- CsKBr2 (Fm-3m): mTASK calculated smallest direct gap 8.612 eV
- Ba2SF2 (P-3m1): r2SCAN calculated smallest direct gap 3.872 eV
- orpiment (arsenic(III) sulfide) (P21/c, #14): r2SCAN+D3(BJ)-ATM+SOC calculated smallest direct gap 2.381 eV [observed: As2S3 (phase not stated): smallest direct gap 2.9 eV (single crystal, 10 K, strong direct-transition edge, optical absorption)]
- BiBaAsO6 (P312, #149), same cell size and shape as SrBiAsO6: DD-r2SCANH calculated smallest direct gap 4.459 eV
- InSbGeS4 (R3m, #160): HSE06 calculated smallest direct gap 1.227 eV
- CuAu-ordered In0.5Ga0.5P (P-4m2, #115), +1% strain along [001], no Poisson relaxation: PBEsol calculated smallest direct gap 0.825 eV [observed: unstrained In0.5Ga0.5P (alloy, F-43m): band gap 1.9 eV (295 K)]
- Zn2Cd2S3Se (R3m, #160): B1WC calculated smallest direct gap 2.098 eV
- Al5P3As2 (Imm2), at 1 GPa: GW (G0W0 from r2SCAN) calculated smallest direct gap 2.132 eV
- wurtzite magnesium telluride (P63mc, #186): PBEsol+D3(BJ) calculated smallest direct gap 2.717 eV [observed: band gap 3.49 eV (β, wurtzite, direct)]
- wurtzite zinc telluride (P63mc, #186), under uniaxial strain of +4.5% in the [0001] direction: PBEsol calculated smallest direct gap 0.948 eV [observed: ZnTe (P63mc): band gap 2.3 eV (nanostructure, micro-photoluminescence of single nanowires at room temperature)]
- Cd5S2Se3 (R3m): rev-vdW-DF2 calculated smallest direct gap 0.401 eV
- CdSiN2 (I-42d), +1.2% biaxial strain in the (001) plane: DD-RSH-CAM calculated smallest direct gap 4.049 eV
- ScCaNaF6 (P3, #143): HSE06 calculated smallest direct gap 8.912 eV
- BaZnTe2O7 (Ama2): DD-r2SCANH calculated smallest direct gap 4.565 eV
- Sn4SSeTe2 (R3m, #160), same cell size and shape as Pb4SSeTe2: HSE06 calculated smallest direct gap 0.580 eV
- ordered Mg0.4Cd0.6S (Imm2, #44), biaxially strained by +1% in the (100) plane: HISS calculated smallest direct gap 3.139 eV
- InScS3 (R3c, #161), same cell size and shape as ScBiS3: HSE06 calculated smallest direct gap 2.232 eV
- AlZnBTe4 (I-4, #82): B1WC calculated smallest direct gap 2.583 eV
- Ca2SiGeO6 (Pmc21): HSE06 calculated smallest direct gap 5.913 eV
- chalcopyrite magnesium germanium phosphide, biaxially strained by +1% in the (100) plane: r2SCAN calculated smallest direct gap 1.798 eV [observed: unstrained MgGeP2 (sphalerite, F-43m): band gap 2.0 eV]
- tetragonal YNbO4 (I41/a), +0.75% uniaxial strain along [001]: HSE06 calculated smallest direct gap 5.652 eV [observed: unstrained YNbO4 (C2/c): band gap 4.4 eV (transmittance)]
- magnesium aluminate spinel (Fd-3m, #227), biaxially strained by -2% in the (110) plane: HSE06 calculated smallest direct gap 7.340 eV
- alpha-magnesium sesquicarbide, biaxially strained by -2.4% in the (001) plane: r2SCAN+rVV10 calculated smallest direct gap 3.271 eV
- AlBN2 (Pmc21), -3.6% biaxial strain in the (100) plane, other dimensions held: PBEsol calculated smallest direct gap 4.664 eV
- ordered Sn0.25Si0.75 (P3m1, #156): B1WC calculated smallest direct gap 0.847 eV
- TiCsO6I (P312, #149), under biaxial strain of -3% in the (0001) plane, other dimensions fixed: PBEsol0 calculated smallest direct gap 4.712 eV
- strontium pyroantimonate weberite: GW (G0W0 from r2SCAN) calculated smallest direct gap 4.203 eV
- Mg3CaO2S2 (C2, #5): r2SCAN+rVV10 calculated smallest direct gap 3.657 eV
- CdPb6STe6 (R3m, #160): HSE06 calculated smallest direct gap 1.039 eV
- Al5P3AsSb (R3m, #160): PBEsol (remark: doubtful: the gap is so narrow that the bands may be crossed or inverted) calculated smallest direct gap 0.718 eV
- ZrTi2Sr3O9 (P-3m1, #164), biaxially strained by +1.2% in the (0001) plane: evGW@r2SCAN calculated smallest direct gap 4.921 eV
- WNa3O3F3 (R3, #146), under uniaxial strain of +2.4% in the [0001] direction: HSE06 calculated smallest direct gap 6.372 eV